{"compound": "KHF2", "space_group": "I4/mcm", "system": "+0.75% uniaxial strain along [100]", "method": "PET-OMat-S+D3(BJ) (machine-learned potential)", "volume [Å³/atom]": 14, "experimental value": "unstrained KHF2 (I4/mcm): volume = 13.68 Å³/atom (diffraction)"}